DFT results

r²SCAN+rVV10 run on Cs2CdSnTe4 (I-42m) finished: atomic volume = 39 Å^3/atom
r2SCAN meta-GGA run on UZr3Tc4 (Pmmm) finished: atomic volume = 18 Å^3/atom
r²SCAN+U run on cubic yttrium vanadium oxide Y3VO6 (Ia-3, cubic) finished: atomic volume = 14 Å^3/atom
r2SCAN meta-GGA run on CdTi2C MAX phase finished: atomic volume = 15 Å^3/atom
r2SCAN meta-GGA run on hexagonal thulium iridium phosphide Tm5Ir19P12 (P-62m, hexagonal) finished: atomic volume = 15 Å^3/atom
r2SCAN meta-GGA run on VTcGa (P4/mmm) finished: atomic volume = 14 Å^3/atom
r2SCAN meta-GGA run on tetragonal FeCo5Ga2 intermetallic (P4/mmm, tetragonal) finished: atomic volume = 12 Å^3/atom
r²SCAN+D4 run on rhombohedral platinum telluride PtTe (R-3m, rhombohedral) finished: atomic volume = 23 Å^3/atom [lab value: volume = 22.65 Å³/atom (diffraction)]